| Crystal | Symmetry | Case | Method | Remark | Result | measured |
|---|---|---|---|---|---|---|
| Hg₂Ba | Imma, no. 74 | (1 1 0) surface, 4.3 Å slab | BEEF-vdW | doubtful: it includes the strain energy of another functional's geometry | surface energy 0.4 J/m2 | - |
| TlSe-type GaInTe₂ | I4/mcm, no. 140 | - | r²SCAN | - | lattice constant a 8.537 Å; lattice constant c 6.785 Å; density 5.906 g/cm³; mean distance to the nearest neighbour 2.838 Å; mean distance from Te to its 2 nearest neighbours 2.653 Å | - |
| AgMo₇ | P4/mmm, no. 123 | neutral Mo antisite on the Ag site, 32-atom simulation cell, Mo-rich chemical potentials | GGA-PBEsol | - | defect formation energy -0.1 eV | - |
| MoWTe₂SSe | - | sheet | LDA (VWN) | - | computed band gap 1.3 eV | - |
| BiGaO₄ | Cmmm, no. 65 | - | r²SCAN | - | bulk modulus 182 GPa | - |
| MgCd2SSe2 | P3m1 | Bi substituting for Se (next to 3 Cd and 3 Mg), 1 in 18 | HSE | doubtful | net spin moment of the cell 1 μB | - |
| MnRh2Al | Fm-3m | - | PET-OMat-S (machine-learned potential) | - | volume 14 Å³/atom | - |
| InRh₂Fe | Fm3̄m, no. 225 | (1 1 0) surface, 8.7 Å slab | r2SCAN+rVV10 | - | work function 4.6 eV | - |
| GaYSe₂ | R3̄m, no. 166 | (112̄0) surface, 4.0 Å slab | HSE | - | ionization energy 5.5 eV | - |
| InGaAsSb | Pmm2 | neutral In-on-As antisite (site 3 of 3), 24-atom cell | GGA-PBEsol | doubtful | net spin moment of the cell 0.219 μB; largest spin moment on one atom 0.024 μB | - |
| GaRh₃ | Pm3̄m, no. 221 | (1 1 1) surface, 10.9 Å slab | r2SCAN+SOC | - | density of states within about 0.2 eV of the Fermi level 1.188 states/eV per atom | - |
| SnTaNbO6 | Cm | (010) surface, 7.7 Å film | HSE | - | ionization energy 6.8 eV | - |
| Co6Zn2C | P4/mmm | - | GGA-PBEsol | - | density of states within about 0.4 eV of the Fermi level 1.156 states/eV per atom; spin polarisation near the Fermi level -62.61 %; largest spin moment on one atom 1.532 μB | - |
| Sc₅Si₃ | P6₃/mcm, no. 193 | W-on-Sc substitution (15-fold site), 1 out of 30 | r²SCAN | - | lattice constant a 7.864 Å; lattice constant c 5.779 Å; mean distance from the doped site to its 15 nearest neighbours 3.151 Å; change in volume per atom -1.583 % | - |
| AuAg3In | R3m | Mg substituting for In, 1 in 7 | MACE-MPA-0 (machine-learned potential) | - | substitution energy -0.7 eV | - |
| MgB₂F₈ | C2/m, no. 12 | - | PBEsol+D3(BJ) | - | mean electron mass 0.64 m_e | - |
| Sn₂Ta₂S₇Se | P3m1, no. 156 | P-on-S substitution (site 1 of 7), 1 out of 28 | MACE-MPA-0 (machine-learned potential) | doubtful: it includes the strain energy of another functional's geometry | substitution energy 1.7 eV | - |
| wolframite-type MoNiO₄ | - | Co-on-Ni substitution, 1 out of 4 | HSE | not the ground state | computed widest gap near the Fermi level 2.582 eV; computed gap between filled and empty levels 2.582 eV; net spin moment of the cell 9 μB; largest spin moment on one atom 2.656 μB | undoped MoNiO4 (P2/c): band gap 1.7 eV (polycrystal, 295 K, optical reflectance edge) |
| Cu₃Pt₃Ti₂ | R32, no. 155 | (101̄0) surface, 4.0 Å slab | r²SCAN | - | surface energy 1.8 J/m2 | - |
| 1T-NbTe2 | P-3m1 | Sn substituting for Te, 25% Sn | r2SCAN+D3(BJ) | - | lattice constant a 3.559 Å; lattice constant c 6.859 Å; mean distance from the doped site to its 3 nearest neighbours 2.904 Å; change in volume per atom -6.888 % | - |
| Li₃K₂I₅ | C2/m, no. 12 | neutral Li monovacancy (6-fold site), supercell of 30 atoms | r²SCAN | - | mean outward shift of the defect site's first shell of neighbours 0.148 Å; largest shift of a host atom 0.295 Å | - |
| Mo3VS5Se3 | P3m1 | neutral Mo vacancy (site 1 of 3), 36-atom cell | rVV10 | - | density of states within about 0.4 eV of the Fermi level 0.338 states/eV per atom; spin polarisation near the Fermi level -12.85 %; net spin moment of the cell 2.538 μB; largest spin moment on one atom 0.770 μB | - |
| Sc₃Se₂S | Immm, no. 71 | (0 0 1) surface, 11.4 Å slab | HISS | - | computed band gap 0.0 eV | - |
| SiGe | R3, no. 146 | B-on-Si substitution (site 3 of 4), 1 out of 24 | AM05 | doubtful: it includes the strain energy of another functional's geometry | substitution energy 0.7 eV | - |
| NiRhSrSb₂ | P4/nmm, no. 129 | (1 0 0) surface, 6.7 Å slab | GGA-PBEsol | - | work function 3.9 eV | - |
| Pd4Te | Fdd2 | (010) surface, 6.6 Å film | vdW-DF-cx | - | computed band gap 0.0 eV | - |
| Si11C | P3m1 | - | vdW-DF-cx | - | density of states within about 0.4 eV of the Fermi level 0.081 states/eV per atom | - |
| Ru₂LaBa₃O₉ | P6₃/mmc, no. 194 | neutral interstitial Ru, supercell of 30 atoms | GGA-PBEsol | - | density of states within about 0.4 eV of the Fermi level 0.443 states/eV per atom; spin polarisation near the Fermi level -37.29 %; net spin moment of the cell 5.977 μB; largest spin moment on one atom 0.793 μB | - |
| Sc2IrCo3 | R-3m | neutral Sc-on-Ir antisite, 24-atom cell | HSE | - | density of states within about 0.4 eV of the Fermi level 0.695 states/eV per atom | - |
| NiCuAl2 | Fm-3m | (110) surface, 8.2 Å film | vdW-DF2 | doubtful | density of states within about 0.2 eV of the Fermi level 0.361 states/eV per atom | - |
| Al₃Hf₁₂Mg | P4/mmm, no. 123 | neutral Mg antisite on the Al site (site 1 of 2), 32-atom supercell, referenced to the pure elements | r2SCAN+D3(BJ) | - | defect formation energy 1.3 eV | - |
| GaIrFe | P6̄2m, no. 189 | (101̄0) surface, 4.1 Å slab | r²SCAN | - | work function 4.7 eV | - |